crystal & symmetry & system & functional & remark & result & experiment \\
\hline
HfTiN$_{2}$Cl$_{2}$ & P2$_{1}$/m, #11 & - & PET-MAD-S 1.6+D3(BJ) (machine-learned potential) & - & VRH shear modulus G 32.59 GPa; polycrystalline Young's modulus (Hill) 79.41 GPa; Poisson's ratio from the Hill-averaged bulk and shear moduli 0.218 & - \\
(110) full-Heusler Ni$_{2}$MnSn surface & - & thickness t = 6.3 Å & DFT-PBEsol & - & work function Φ 4.58 eV & - \\
GeO$_{2}$ (germanium(IV) oxide) & I4$_{1}$/amd, #141 & - & DFT-PBE & - & calculated largest E$_{g}$ near the Fermi energy 1.967 eV; calculated energy gap between occupied and unoccupied states 1.967 eV & GeO2 (rutile, P42/mnm): band gap 4.68 eV (10 K, optical absorption) \\
TaMoS$_{3}$Se & P3m1, #156 & neutral Ta vacancy, 24-atom cell, μ$_{i}$ = μ$_{i}$(pure element) & optB88-vdW & doubtful: it includes the strain energy of another functional's geometry & formation energy E$_{f}$ 3.83 eV & - \\
(11$\bar{2}$0) CuTiO$_{2}$ surface & R$\bar{3}$m, #166 & thickness t = 8.7 Å & DFT-PBE & - & work function Φ 3.36 eV & - \\
SnHgS$_{2}$ & R3m, #160 & two-dimensional (2D) nanosheet, 3 monolayers & rev-vdW-DF2 & doubtful & work function Φ 6.50 eV & - \\
SnSi3 & R3m & (11-20) surface, 6.1 Å film, hydrogen-capped & DFT-HSE06 & - & CBM depth below vacuum 3.13 eV & - \\
Nb & Im-3m & (001) surface, 14.7 Å film & DFT-PBEsol & - & work function Φ 3.69 eV & work function 4.02 eV (bcc, single crystal, (001) face) \\
zinc-blende GaN & F-43m & - & AM05 & - & calculated band-gap energy 1.81 eV & band gap 3.23 eV (β, 300 K, direct) \\
HfZr$_{2}$Sn$_{3}$N$_{8}$ & C2/m, #12 & - & PBEsol0 & doubtful: it includes the strain energy of another functional's geometry & ΔH$_{mix}$ relative to Hf$_{3}$Sn$_{3}$N$_{8}$ (R$\bar{3}$m) and Zr$_{3}$Sn$_{3}$N$_{8}$ (R$\bar{3}$m) 0.599 meV per atom & - \\
Sb$_{2}$S$_{3}$ (diantimony trisulfide) & R$\bar{3}$m, #166 & two-dimensional (2D) nanosheet, 2 monolayers & PBE+D3(BJ) & - & calculated E$_{g}$ (direct) 0.492 eV & bulk Sb2S3 (Pnma): smallest direct gap 1.72 eV (single crystal, optical absorption) \\
Zn4Te3S & P-43m & Cu substituting for Zn, 12.5% Cu & DFT-PBE & - & a 5.963 Å; mean dopant–neighbour distance over the 4 closest atoms 2.533 Å; change in cell volume per atom -1.950 % & - \\
Ta2WMoSi8 & Cmm2 & Nb substituting for Ta (site 1 of 2), 25% Nb & r²SCAN+rVV10 & - & density of electronic states g(E) within roughly 0.4 eV on either side of the Fermi level 0.231 states/eV per atom & - \\
GaS (gallium monosulfide) & P6$_{3}$mc, #186 & substitutional Bi on the S site (site 1 of 4), sublattice concentration 1/24 & r²SCAN+D4 & doubtful: the moment doesn't fit the electron count, so bands are partly filled on this k-mesh & calculated largest E$_{g}$ near the Fermi energy 0.916 eV; calculated energy gap between occupied and unoccupied states 0.000 eV & undoped GaS (beta, hexagonal layered, P63/mmc): band gap 2.62 eV (single crystal, 10 K, optical transmission) \\
ZnTe & F-43m & (110) surface, 10.9 Å film & DFT-PBE & - & CBM depth below vacuum 3.58 eV & ZnTe (zincblende, F-43m): electron affinity 3.53 eV \\
KAg2AsO4 & I-42m & (100) surface, 14.7 Å film & r²SCAN+D4 & - & specific surface energy 0.51 J/m² & - \\
Ni$_{2}$GeSi & Pmc2$_{1}$, #26 & - & r²SCAN+rVV10 & - & density of electronic states g(E) within roughly 0.2 eV on either side of the Fermi level 0.285 states/eV per atom & - \\
CdHgZnS$_{3}$ & P3m1, #156 & neutral Hg vacancy (site 2 of 2), supercell size: 36 atoms & PBEsol+D3(BJ) & doubtful: the moment doesn't fit the electron count, so bands are partly filled on this k-mesh & calculated largest E$_{g}$ near the Fermi energy 0.371 eV; calculated energy gap between occupied and unoccupied states 0.000 eV & - \\
(11$\bar{2}$0) AuCuSn$_{2}$ surface & P$\bar{3}$m1, #164 & thickness t = 6.5 Å & DFT-PBE & - & specific surface energy 0.72 J/m² & - \\
ZrP2 & Pnma & - & DFT-PBE & doubtful: it includes the strain energy of another functional's geometry & formation energy -1.03 eV per atom & - \\
CsRb3Au4 & Im-3m & - & PET-MAD-S 1.6 (machine-learned potential) & - & volume per atom 35.0 Å³/atom & - \\
(10$\bar{1}$0) 2H-carborundum surface & P6$_{3}$mc, #186 & film thickness: 8.0 Å, termination: H & DFT-PBEsol & doubtful: it includes the strain energy of another functional's geometry & γ (relative to bulk and molecular H$_{2}$) 0.000 J/m² & - \\
Cd$_{4}$HgS$_{5}$ & R3m, #160 & - & MACE-MPA-0 (machine-learned potential) & - & VRH shear modulus G 14.42 GPa; polycrystalline Young's modulus (Hill) 39.51 GPa; C$_{11}$ 77.11 GPa; C$_{12}$ 40.70 GPa; C$_{13}$ 34.88 GPa; C$_{33}$ 81.22 GPa & - \\
In3Ga2AlP6 & C2 & (100) surface, 18.0 Å film & DFT-r2SCAN & - & CBM depth below vacuum 4.01 eV & - \\
A-lanthanum sesquioxide & - & neutral O vacancy (6-fold site), 30-atom supercell, La-rich conditions & DFT-PBEsol & - & formation energy E$_{f}$ 0.56 eV & - \\
Cs$_{3}$K$_{9}$In$_{2}$As$_{6}$ & Pm, #6 & - & DFT-PBE & - & calculated band-gap energy 0.21 eV & - \\
WRuO$_{4}$ & Cmmm, #65 & - & DFT-PBEsol & - & density of electronic states g(E) within roughly 0.2 eV on either side of the Fermi level 0.451 states/eV per atom; VRH shear modulus G 116.8 GPa; polycrystalline Young's modulus (Hill) 307.8 GPa & - \\
Cs$_{2}$AgAuO$_{2}$ & Fmmm, #69 & - & r²SCAN+rVV10 & - & bulk modulus K 28 GPa & - \\
Pd & Fm-3m & (111) surface, 15.9 Å film & DFT-PBE & - & specific surface energy 1.28 J/m² & Pd (fcc, Fm-3m): mean surface energy 2.1 J/m² \\
(100) BaLa$_{2}$Cl$_{8}$ surface & C2/m, #12 & thickness t = 8.4 Å & MACE-MPA-0 (machine-learned potential) & - & specific surface energy 0.15 J/m² & - \\
InN (indium mononitride) & F$\bar{4}$3m, #216 & - & DFT-PBE & - & Γ-point frequency of the computational cell's topmost phonon branch 540.2 cm-1 & - \\
Na$_{2}$LiNi$_{3}$O$_{6}$ & P$\bar{1}$, #2 & - & DFT-r2SCAN & doubtful: so small a gap may close between the k-points & calculated band-gap energy 0.05 eV & - \\